Simulation summary

Mg₃PtAu₂ (space group P4/mmm, #123) by DFT-PBEsol -> atomic volume 16.6 A^3/atom
SnGe2Te3 (space group Cm), C substituting for Ge (site 4 of 4), 1 in 12 by DFT-PBEsol -> energy of substitution 4.19 eV
LiZrSe₂ (101̄0) (space group P3̄m1, #164), 9.6 Å thick layer by mBEEF (remark: doubtful: it includes the strain energy of another functional's geometry) -> surface energy σ 0.47 J/m2
LaYAgZn (110) (space group F4̄3m, #216), 7.7 Å thick layer by DFT (r2SCAN) -> mean NN distance 3.061 angstrom, slab thickness between the outermost nuclei 5.478 angstrom, separation of the closest pair of atoms 2.999 angstrom
triclinic La₂W₂O₉, point defect Se_{W} (5-fold site), 1 of 4 replaced by hybrid DFT (HSE06) -> lattice parameter a 7.179 angstrom, length of lattice vector b 6.901 angstrom, unit cell dimension c 7.794 angstrom, mean distance between the dopant and its 5 nearest neighbours 1.727 angstrom, change in cell volume per atom 0.717 %
L21 MnCo₂Ge, point defect Fe_{Ge}, 1 of 8 replaced by MACE-MPA-0 (machine-learned potential) -> energy of substitution 1.12 eV
MnBiO₄ (space group Cmmm, #65), point defect Cd_{Mn}, 1 of 4 replaced by OFR2 -> density of states N(E) averaged over approximately E_F ± 0.4 eV 0.193 states/eV per atom, spin polarisation of the electronic states near the Fermi level 14.82 %, net spin magnetisation per cell 9.407 μ_B, maximum local spin moment 3.164 μ_B
Mn₂Ga₂Ge (101̄0) (space group P3̄m1, #164), 3.5 Å thick layer by DFT-PBEsol -> total magnetic moment per atom 1.22 μ_B/atom
Hf2GeSb (space group P63/mmc), neutral Sb-on-Ge antisite, 32-atom cell by DFT-PBEsol -> density of states N(E) averaged over approximately E_F ± 0.4 eV 0.459 states/eV per atom
Y2CuTe (space group Cmcm) by r²SCAN+SOC -> density of states N(E) averaged over approximately E_F ± 0.2 eV 0.553 states/eV per atom
Ti₃SiC (space group Pnma, #62) by DFT (r2SCAN) -> density of states N(E) averaged over approximately E_F ± 0.4 eV 0.574 states/eV per atom
MgO (space group P63mc) by DFT (LDA) (remark: doubtful: it includes the strain energy of another functional's geometry) -> E_form -2.97 eV/atom; vs expt.: MgO (Fm-3m): formation enthalpy = -600 kJ/mol, or -3.11 eV/atom (powder, tabulated experimental enthalpy)
GaAl4N5 (space group I-4), (100) surface, 10.4 Å film by TASK -> ionisation energy 5.73 eV
scheelite-type BaMoO₄ (space group I4₁/a, #88), point defect Ga_{Mo}, 25% Ga doping by hybrid DFT (HSE06) -> net spin magnetisation per cell 3 μ_B
RuCu₆Ni₂ (space group Immm, #71) by MACE-MPA-0 (machine-learned potential) -> K_0 155 GPa
Co2Pd3 (space group R-3m), (10-11) surface, 4.6 Å film by PBEsol+DMFT -> maximum long-time d-shell magnetic moment in the paramagnetic phase 1.608 μ_B, max. d-shell μ_inst 1.905 μ_B, quasi-particle mass in units of the bare band mass 3.783
Fe₂Co₃, thin (0001)-oriented layer, around 8 Å thick, {111} surface in the parent cubic setting, substitutional Pd on the outermost Co sites by WC -> density of states N(E) averaged over approximately E_F ± 0.2 eV 0.795 states/eV per atom, spin polarisation of the electronic states near the Fermi level -73.19 %, maximum local spin moment 2.832 μ_B
gamma-Si₃N₄ (space group Fd3̄m, #227) by GLLB-SC -> m_e* 0.41 m_0; vs expt.: Si3N4 (amorphous): electron mass = 0.5 m_e (film, approximate value)
InAl₂BP₄ (space group Amm2, #38) by GLLB-SC -> calculated E_g 1.14 eV
Ta2Pt9In (space group P4/mmm), Mo substituting for Ta, 1 in 4 by DFT (r2SCAN) -> lattice parameter a 3.983 angstrom, unit cell dimension c 11.97 angstrom, mean distance between the dopant and its 12 nearest neighbours 2.804 angstrom, change in cell volume per atom -0.172 %
ordered Zr₁.₅Ti₁.₅V₂Si₃ (space group Amm2, #38), neutral interstitial vanadium, 32-site supercell, all Δμ = 0 relative to the elemental phases by rev-vdW-DF2 (remark: doubtful: it includes the strain energy of another functional's geometry) -> energy of formation 2.11 eV
MgScHfFe (space group P4mm, #99), neutral point defect V_{Mg}, 32-site supercell, all Δμ = 0 relative to the elemental phases by PET-OMat-S (machine-learned potential) -> energy of formation 1.40 eV
TaMo₇ (space group R3̄m, #166) by EAM (force field) -> Hill shear modulus 116.8 GPa, Hill-averaged Young's modulus 304.6 GPa, elastic tensor component C11 411.8 GPa, elastic tensor component C12 180.3 GPa, elastic tensor component C13 184.6 GPa, elastic tensor component C33 407.4 GPa
ordered Ag₂HgSi₀.₅Ge₀.₅S₄ (space group Pm, #6) by hybrid DFT (HSE06) -> E_form -0.37 eV/atom